AgCoAl (No. 107), (110)-oriented surface, d<sub>slab</sub> = 6.1 Å / PBE / work function: 4.43 eV
Li<sub>2</sub>TaNbO<sub>6</sub> (No. 148), W<sub>Ta</sub>, 1 in every 4 substituted / PBEsol / cell length a: 5.172 angstrom / c-axis lattice parameter: 13.69 angstrom / doped-site bond distance d<sub>avg</sub>, averaged over the 6 nearest neighbours: 1.935 angstrom / volume change per atom: -0.040 %
FeCo<sub>2</sub>Ni (No. 123) / PBEsol / lowest ω<sub>opt</sub>(Γ) (< 0 if imaginary): 145.3 cm^-1
sodium metaniobate (NaNbO<sub>3</sub>) (No. 161), (11-20)-oriented surface, d<sub>slab</sub> = 10.8 Å / PBEsol / calculated minimum vertical band gap: 2.551 eV; vs experiment: bulk NaNbO3 (Pbcm): smallest direct gap 4.45 eV (295 K, spectroscopic ellipsometry)
VMoN2 (P-6m2), (11-20) surface, 4.2 Å film / LDA / density of states within about 0.2 eV of the Fermi energy: 0.763 states/eV per atom
Ge<sub>3</sub>H, nanosheet, Cl-terminated in place of the outermost H / revPBE / calculated VBM–CBM gap: 0.21 eV
MgZnSe<sub>2</sub> (No. 156) / r2SCAN / enthalpy of formation: -1.14 eV per atom
GeBiSb<sub>3</sub>Te<sub>7</sub> (No. 156), Va<sub>Sb</sub><sup>0</sup> (site 2 of 3), cell size N<sub>atoms</sub> = 36 / r2SCAN+rVV10 (remark: doubtful: the moment doesn't fit the electron count, so bands are partly filled on this k-mesh) / total magnetic moment per cell: 0.511 μ_B / maximum local spin moment: 0.031 μ_B
orthorhombic tridymite (silicon(IV) oxide) (No. 20) / PBEsol / cell volume per atom: 15.4 Å³ per atom; vs experiment: volume 15.08 Å³/atom (diffraction)
Ta<sub>2</sub>AsP (No. 44) / PBE / bulk modulus B<sub>0</sub>: 189 GPa
A-type Y2O3 (P-3m1), (0001) surface, 11.6 Å film / HSEsol / calculated VBM–CBM gap: 5.57 eV; vs experiment: bulk Y2O3 (Ia-3): band gap 5.6 eV (approximate value)
GaAlO<sub>3</sub> (No. 148), Al<sub>Ga</sub><sup>0</sup>, cell size N<sub>atoms</sub> = 40 / r2SCAN / calculated largest gap near E<sub>F</sub>: 4.967 eV / calculated HOMO-LUMO gap: 4.967 eV; vs experiment: GaAlO3 (alloy, R-3c): band gap 6.45 eV (film, XPS energy-loss onset)
Si<sub>3</sub>As<sub>3</sub>N (No. 176), (0001)-oriented surface, d<sub>slab</sub> = 7.7 Å / PET-MAD-S 1.6 (machine-learned potential) / surface formation energy: 0.41 J/m2
fcc palladium, Ag<sub>Pd</sub>, 3.7% Ag-doped / PW91 (remark: doubtful) / density of states within about 0.4 eV of the Fermi energy: 1.494 states/eV per atom
Hf<sub>3</sub>Ge<sub>2</sub> (No. 127) / LAK / density of states within about 0.4 eV of the Fermi energy: 0.538 states/eV per atom
blue gold (AuIn<sub>2</sub>), Au<sub>i</sub><sup>0</sup>, 24-atom cell, In-rich growth conditions / optB88-vdW (remark: doubtful: it includes the strain energy of another functional's geometry) / formation energy: 1.46 eV
Al<sub>4</sub>PAs<sub>2</sub>Sb (No. 156), (11-20)-oriented surface, d<sub>slab</sub> = 8.2 Å / PBE0@PBE / calculated minimum vertical band gap: 2.629 eV
Mg3P2 (Pn-3m) / PW91 / CBM effective mass: 0.32 m0
CaMg<sub>4</sub>Hf (No. 187), Va<sub>Hf</sub><sup>0</sup>, relative to the pure elements, supercell of 36 atoms / PBE / formation energy: 0.52 eV
Sr<sub>2</sub>ZrTiO<sub>6</sub> (No. 87), (100)-oriented surface, d<sub>slab</sub> = 5.6 Å / PBEsol / ionization energy: 5.44 eV
Si<sub>3</sub>CGe<sub>2</sub> (No. 44) / PBEsol / cell length a: 3.599 angstrom / lattice parameter b: 10.94 angstrom / c-axis lattice parameter: 5.166 angstrom / density: 3.944 g cm⁻³ / ⟨d<sub>NN</sub>⟩: 2.078 angstrom / shortest nearest-neighbor distance: 1.904 angstrom
CdHg3Se4 (P-42m), Ga substituting for Hg (site 2 of 2), under -0.5% of biaxial strain in the (001) plane, 1 in 12 / PBEsol (remark: doubtful) / energy of substitution: -0.46 eV
Li2AuGa (F-43m), Al substituting for Ga, 1 in 8 / vdW-DF-cx (remark: doubtful: it includes the strain energy of another functional's geometry) / energy of substitution: 0.00 eV
Cr<sub>2</sub>AlAs (No. 4), (100)-oriented surface, d<sub>slab</sub> = 14.0 Å / PBEsol / work function: 4.29 eV
anti-K2NiF4-type Sr<sub>4</sub>Sb<sub>2</sub>O, (100)-oriented surface, d<sub>slab</sub> = 4.9 Å / PBE+D4 (remark: doubtful: it includes the strain energy of another functional's geometry) / surface formation energy: 0.67 J/m2
β-beryllium monoxide, (100)-oriented surface, d<sub>slab</sub> = 11.5 Å / Tersoff (force field) / surface formation energy: 0.08 J/m2
SnGeO4 (Cmmm) / SevenNet-l3i5 (machine-learned potential) / cell volume per atom: 11.2 Å³ per atom
Li<sub>2</sub>Ga, (010)-oriented slab, ≈9 Å thick, Li → Pd substitution at the outermost Li sites / PBE / density of states within about 0.2 eV of the Fermi energy: 0.489 states/eV per atom
Zn<sub>5</sub>S<sub>4</sub>Se (No. 160), Cl<sub>S</sub> (site 2 of 4), 25% Cl-doped / PBE+D3 / calculated largest gap near E<sub>F</sub>: 0.343 eV / calculated HOMO-LUMO gap: 0.000 eV
TiSSe (P3m1), sheet, 3 layers / PBE+D3(BJ) / ⟨d<sub>NN</sub>⟩: 2.451 angstrom / thickness d from the bottommost to the topmost atom: 14.53 angstrom / mean layer spacing: 5.770 angstrom
ScZnInO4 (Imma), neutral O vacancy (next to 2 In, 1 Sc and 1 Zn), 28-atom cell, from the pure elements / PBE / formation energy: 4.10 eV
orthorhombic MgSiN2 (Pna21), (100) surface, 8.0 Å film / LDA (remark: doubtful: it includes the strain energy of another functional's geometry) / surface formation energy: 2.09 J/m2